compound; space group; case; method; result; lab value
Pd4InGaAl4; C2/m; at 3 GPa; PBEsol; wavenumber of the lowest-lying optical phonon at the Brillouin zone centre (negative if imaginary) 57.29 cm^-1; -
RbNaTe; P4/nmm; -; r2SCAN; electron band mass 0.24 m_0; -
AgCu2InSe4; I-42m; -; PBEsol; wavenumber of the lowest-lying optical phonon at the Brillouin zone centre (negative if imaginary) 51.20 cm^-1; -
Li2CdSnS4; I-42m; biaxial ε_∥ = +3%, (001) plane; r2SCAN; theoretical E_g 2.2 eV; unstrained Li2CdSnS4 (Pmn21): band gap = 3.26 eV (powder, diffuse reflectance)